Computed values

| Formula | Symmetry | System | Functional | Remark | Result | experiment |
|---|---|---|---|---|---|---|
| BeCN₂ | I4̄2d | - | PBE0 | - | theoretical minimum direct energy gap 6.676 eV | - |
| Al₃In₄Sb₄As₃ | Imm2 | constrained to the Ga₄Al₃Sb₄As₃ lattice | HSE12 | - | theoretical energy band gap 1.5 eV | - |
| In2AuSb | Amm2 | - | PET-OMat-S (machine-learned potential) | doubtful: it relaxed to a cell whose proportions differ from the given one's by over 8%; without LO-TO splitting | highest optical phonon frequency at Γ 134 cm-1 | - |
| CuAg₆ | R3̄ | - | r2SCAN+rVV10 | - | V/N 16 Å³ per atom | - |
| Al₃CuCo₄ | R3̄m | constrained to the Rh₄CuAl₃ lattice | DFT (PBEsol) | - | DOS within ~0.2 eV of E_F 0.861 states/eV per atom | - |
| CoCeGeH | P4/nmm | -2.4% isotropic strain within the (110) plane | DFT (LDA) | - | E_strain 10.78 meV/atom; average of the two in-plane principal stresses (tension taken as positive) -5.406 GPa | - |
| Nb2MoRu | P4/mmm | - | DFT (PBEsol) | - | formation energy per atom -0.2 eV/atom | - |
| MgNbVO6 | Cm | - | MVS | doubtful | average electron effective mass 2.88 m0 | - |
| Sn₆CuAu₃Ni₂ | P3̄1m | P3̄1m site ordering, fraction of unlike pairs = 33% | DFT (PBEsol) | - | theoretical energy band gap 0.0 eV | - |
| CoRbO₆I | P312 | - | MACE-MPA-0 (machine-learned potential) | - | min. optical phonon freq. at Γ (imag. as negative) 59.78 cm-1 | - |
| ZnY2SnN4 | I-42m | - | DFT (r2SCAN) | - | average electron effective mass 0.23 m0 | - |
| NbWIrCu | Pmm2 | - | DFT (r2SCAN) | - | V/N 15 Å³ per atom | - |
| Nb6InSn | Pm-3 | - | DFT (LDA) | - | theoretical energy band gap 0.0 eV | - |
| Cu₄AgS₄ | P3̄m1 | - | PET-OMat-S (machine-learned potential) | - | elastic stiffness coefficient c44 9.27 GPa; Poisson's ratio ν_H in the Hill approximation 0.417; longitudinal wave speed c_L in a polycrystal 4.325 km s⁻¹; polycrystalline transverse sound velocity 1.635 km s⁻¹; Debye temperature derived from elastic moduli 214.0 K | - |
| Ti3NiS6 | R-3 | -0.8% biaxial strain in the (0001) plane | DFT (PBEsol) | - | DOS within ~0.2 eV of E_F 0.359 states/eV per atom; E_strain 1.476 meV/atom; average of the two in-plane principal stresses (tension taken as positive) -1.624 GPa | - |
| vanadium(IV) sulfide | P4₂/mnm | - | DFT (PBEsol) | - | V/N 17 Å³ per atom | - |
| Nb2MoSe8 | C2/m | - | DFT (PBEsol) | - | DOS within ~0.4 eV of E_F 0.557 states/eV per atom | - |
| RhCrAs | P6̄2m | up-up-down magnetic order | DFT (PBEsol) | - | DOS within ~0.2 eV of E_F 0.701 states/eV per atom; near-E_F spin polarization -7.66 %; largest local magnetic moment (spin contribution) 3.037 μ_B; magnetic energy difference ΔE vs. the FM-start calculation -56.78 meV per Cr atom | RhCrAs (P-62m): ordered moment = 2.21 μB (for Cr, 3.5 K, neutron powder diffraction) |
| Ni₂Co₂RuSi₁₀ | R3m | - | DFT (r2SCAN) | - | DOS within ~0.4 eV of E_F 0.253 states/eV per atom | - |
| V₅Se₄ | I4/m | +1.5% [100] uniaxial strain | DFT (r2SCAN) | - | V/N 16 Å³ per atom | - |
| Ge₂ZnO₃ | P2₁/m | constrained to the Sn₂ZnO₃ lattice | LAK | - | theoretical energy band gap 1.7 eV | - |
| Zn₂Hg₂CdS₅ | R3m | - | MACE-MPA-0+D3(BJ) (machine-learned potential) | - | K_0 63 GPa | - |
| IrCr₂ | Cmcm | under biaxial strain of +3% in the (001) plane, other dimensions fixed | DFT (r2SCAN) | - | average of the two in-plane principal stresses (tension taken as positive) 15.45 GPa | - |
| Hf₅Mg | P6̄2m | constrained to the MgAg₅ lattice | DFT (r2SCAN) | - | ⟨d_NN⟩ 2.874 Å; average distance from the Hf site to its 12 nearest neighbors 2.911 Å | - |
| SnGe₃Pb₆ | I4̄m2 | - | PET-OMAD-S (machine-learned potential) | - | K_0 36 GPa | - |
| ZnSn3O4 | I4mm | - | DFT (r2SCAN) | - | average electron effective mass 0.33 m0 | - |
| Ta₇Ti | P4/mmm | - | DFT (r2SCAN) | - | V/N 18 Å³ per atom | - |
| Co2NiCu | P21/m | +3% uniaxial strain along [100] | hybrid DFT (HSE06) | - | theoretical energy band gap 0.0 eV | - |
| C₅N₄ | R3c | - | mTASK | - | median optical transition energy 9.812 eV | - |
| AgK₅O₂Se | P4/mmm | constrained to the K₅AgO₂Po lattice | HISS | - | theoretical energy band gap 3.2 eV | - |
| ZnSbAs | P2₁3 | pressurized to 1 GPa | HSE12s | - | DOS within ~0.4 eV of E_F 0.465 states/eV per atom | - |
| ZrO2 | Pca21 | +1.5% shear strain between [010] and [100] | mBJ | - | harmonic mean of the directional hole effective masses 2.173 m0 | - |